DFT results

chalcopyrite magnesium germanium diphosphide was studied in HSE, where its net magnetization equals 0.00 μB/atom.

Within anisotropic Eliashberg theory in r²SCAN, Ba<sub>2</sub>Zn<sub>3</sub>In<sub>5</sub> (space group Ibam) is found to have a superconducting transition temperature from anisotropic Eliashberg theory in r2SCAN, including any correction for spin-orbit coupling of 0.6 K.

Within r²SCAN+rVV10, from the optical spectrum, Pd3Ag5 (space group R-3m) is found to have a ħω_p (Drude) of 6.60 eV.

Zr<sub>3</sub>In (space group P4/mmm) was studied in r²SCAN+rVV10, with independent particles, where its extinction coefficient k of the film at 193 nm equals 2.26 and its thin-film refractive index (n) at λ = 193 nm equals 1.05.

Ba3SrRe2O9 (space group P-3m1) was studied in r²SCAN, where its average volume per atom equals 14.8 A^3/atom.

caesium hexachloroniobate(V) (CsNbCl<sub>6</sub>) (space group C2/c) (wavelength: 330, thickness: 2000, diameter: 50, bias: 3, gap: HSE06, bands: semilocal) was studied in a photodiode's simulation (drift-diffusion, with HSE06's gap and AMSET on r²SCAN's bands), where its photodiode f<sub>3dB</sub> equals 0.04 GHz, its QE at 330 nm equals 100 %, its efficiency-bandwidth product equals 0.04 GHz and its saturation photocurrent per unit area equals 1.5 A/cm².

Within r²SCAN, TiVO<sub>3</sub> (space group R-3) is found to have an average volume per atom of 10.3 A^3/atom.

Within AMSET, without screening, in r²SCAN with spin-orbit coupling, cobalt phosphoselenide (CoPSe) (space group Pbca) (temperature: 600, carriers: holes, doping: 19) is found to have a S (AMSET, p = 10¹⁹ cm⁻³, T = 600 K) of 424 μV K⁻¹.

Within r²SCAN+rVV10, Cu<sub>2</sub>SnTeS<sub>2</sub> (space group Cmc2<sub>1</sub>) is found to have a K<sub>0</sub> of 68 GPa.

Within the Boltzmann equation for a metal (r²SCAN, scaled by Ziman's formula, with PBEsol's spin-orbit correction), InHf4N3 (space group P-6m2) (spin-orbit: if heavy) is found to have a phonon-limited resistivity at 77 K from the Ziman formula (r2SCAN, including any spin-orbit correction) of 4.59 μΩ cm.

Within r²SCAN+DMFT at 600 K with a fixed double counting, Mn<sub>3</sub>Fe<sub>3</sub>Ga<sub>2</sub> (space group Pmmm) is found to have a change in resistivity ρ on lowering the assumed scattering rate from Γ to Γ/10 of 3 %, a DMFT power factor in the paramagnetic state at 600 K of 0.0 μW/(cm K²) and a paramagnetic DMFT electronic thermal conductivity at 600 K of 10.1 W/(m K).

Zr<sub>2</sub>SiN (space group P6<sub>3</sub>/mmc) was studied in r²SCAN, where its K<sub>0</sub> equals 171 GPa.

InSnO<sub>3</sub> (space group P-31m) was studied in r²SCAN, where its mass per unit volume equals 5.45 g/cm^3, its energy relative to the most stable decomposition products equals 175 meV per atom and its E<sub>coh</sub> equals 4.40 eV atom⁻¹.

Within Boltzmann equation in r²SCAN, with Nd's mass set to 40.1, Ca<sub>2</sub>NdTaO<sub>6</sub> (space group Pc) (temperature: 300, mass of: Nd, mass: 40.1) is found to have a directionally averaged κ<sub>L</sub> at 300 K from the r2SCAN phonon BTE with one element's mass altered of 2.17 W/(m K), a phonon thermal conductivity κ<sub>ph</sub> in the highest-κ direction at 300 K, from the Boltzmann equation with r2SCAN and a modified mass for one element of 2.31 W/(m K), a smallest principal component of the lattice thermal conductivity tensor at 300 K from the Boltzmann transport equation with r²SCAN and a modified mass for one element of 2.05 W/(m K), a lattice thermal conductivity anisotropy κ<sub>max</sub>/κ<sub>min</sub> at 300 K with one element's mass changed (BTE, r2SCAN) of 1.13, an isotopically pure average lattice thermal conductivity at 300 K (r2SCAN, BTE, one element's mass changed) of 2.17 W/(m K) and a mean phonon Γ/ω at 300 K (r2SCAN BTE, atomic mass of one species altered) of 4.64 %.

Within AMSET without the carriers' screening of phonons (r²SCAN's bands fitted to HSE06's, with spin-orbit coupling), Li2HgGeO4 (space group I-42m) is found to have an electron mobility at 600 K (AMSET) of 17 cm²/Vs, a (S²σ)_max (n-type, T = 600 K, AMSET) of 1.9 μW/(cm K²), an AMSET-predicted Seebeck coefficient α at 600 K for 10¹⁹ cm⁻³ electron doping of -238 μV K⁻¹, a peak dimensionless figure of merit for electron carriers at 600 K with an assumed phonon thermal conductivity κ<sub>ph</sub> of 0.10, an AMSET electron mobility along the second-best axis at 600 K of 17 cm²/Vs and an intrinsic electron–polar-phonon scattering rate at 600 K of 288.8 per ps.

Within r²SCAN+rVV10, La<sub>2</sub>SiO<sub>2</sub> (space group I4/mmm) is found to have an average volume per atom of 22.1 A^3/atom.

Within r²SCAN+U, the (011) surface of SrSCl (space group Immm) is found to have a surface energy per unit area of 0.18 J/m2.

SmTiO<sub>3</sub>Cl (space group C2/m) was studied in r²SCAN, where its lattice thermal conductivity along the a axis at 300 K from the Boltzmann transport equation with r2SCAN equals 2.68 W/(m K), its phonon thermal conductivity along b at 300 K from r²SCAN Boltzmann transport calculations equals 4.15 W/(m K), its phonon thermal conductivity along the c axis at 300 K from r2SCAN Boltzmann transport calculations equals 1.60 W/(m K), its phonon mean-free-path at a normalised accumulated thermal conductivity of 0.5 at 300 K (Peierls–Boltzmann equation, r²SCAN) equals 12.6 nm, its isotopically pure average lattice thermal conductivity at 300 K (r2SCAN, BTE) equals 2.77 W/(m K) and its 4ph scattering rate Γ<sub>4ph</sub> normalised by the total rate for heat-carrying modes at 300 K (BTE with r2SCAN force constants) equals 10.9 %.

ordered ZnSe<sub>0.25</sub>S<sub>0.75</sub> (space group R3m) was studied in Boltzmann equation in r²SCAN, where its proportion of κ<sub>L</sub> due to wave-like phonon tunnelling at 300 K (Boltzmann equation, r2SCAN) equals 1.54 %, its κ<sub>L</sub>,max/κ<sub>L</sub>,min at 300 K (r2SCAN, BTE) equals 1.13, its lattice thermal conductivity along the least conductive direction at 300 K (BTE, r2SCAN) equals 17.17 W/(m K), its average phonon broadening relative to mode frequency at 300 K from the BTE with the r2SCAN functional equals 1.69 % and its average lattice thermal conductivity at 300 K from the Boltzmann transport equation with r2SCAN equals 18.66 W/(m K).

Within r²SCAN, aluminium selenate (Al<sub>2</sub>(SeO<sub>4</sub>)<sub>3</sub>) (space group R-3) is found to have an E<sub>f</sub> of -1.42 eV atom⁻¹. In experiments on Al2(SeO4)3 (phase not stated), the formation enthalpy is -2561.7 kJ/mol, or -1.5618 eV/atom (298.15 K, crystallinity not checked, solution calorimetry).

Within r²SCAN+rVV10, the (021) face of Pt<sub>7</sub>Cu<sub>5</sub> (space group Pmm2) is found to have a surface energy per unit area of 1.97 J/m2.

Within perturbation theory (r²SCAN), ZnGaPS (space group R3m) (temperature: 600, bands: hse06, carriers: electrons, doping: 19) is found to have an ε<sub>∞</sub> used in AMSET of 7.2.

ZnSn3Nb2O9 (space group Cm) (gap: HSE06, wavelength: 589, thickness: 500) was studied in r²SCAN with independent particles and HSE06's gap, where absorption reaches 1 per μm (remark: by direct transitions alone, 0.69 eV above the indirect gap), where its photon energy at α = 1 × 10⁴ cm⁻¹ equals 3.24 eV.

Within r²SCAN, MnRuAs (space group P-62m) is found to have a K<sub>0</sub> of 172 GPa.

antiperovskite Sr<sub>3</sub>GeO (space group Pnma) was studied in r²SCAN+rVV10, where its average volume per atom equals 25.4 A^3/atom. As measured, it has a volume of 25.73 Å³/atom (diffraction).

Within r²SCAN, the (10-12) face of LaAl<sub>2</sub>Si<sub>2</sub> (space group P-3m1) is found to have a surface energy per unit area of 0.89 J/m2.

Within r²SCAN+rVV10, the (100) face of Ba<sub>2</sub>YBiO<sub>6</sub> (space group Fm-3m) is found to have a surface energy per unit area of 1.23 J/m2.

Within AMSET (on r²SCAN's bands), Nb<sub>3</sub>Se<sub>5</sub>Br<sub>7</sub> (space group P2<sub>1</sub>/m) is found to have an electron mobility in the photodiode of 1.5 cm²/Vs and a hole mobility in the photodiode of 5.6 cm²/Vs.

Within r²SCAN+U, VP<sub>2</sub>O<sub>7</sub> (space group C2/c) is found to have a computed E<sub>g</sub> of 2.59 eV.

Pr<sub>3</sub>Ni<sub>2</sub>B<sub>2</sub>N<sub>3</sub> (space group I4/mmm) was studied in r²SCAN, where its shear elastic modulus equals 83 GPa and its modulus of elasticity in tension equals 213 GPa.

Cu2GaBS4 (space group I-4) was studied in a thermal average over PBEsol's bands (fitted to HSE06's), where its m*<sub>cond</sub> (electrons, HSE06 bands) equals 0.510 m_0.

LaPdSn (space group Pnma) was studied in r²SCAN, where its photon-energy span of the hyperbolic band equals 0.00 eV, its CIELAB chroma equals 5, its CIELAB lightness equals 73.9, its color coordinate a* equals -4, its colour coordinate b* equals 2 and its plasma energy (minimum over polarisation directions) equals 2.66 eV.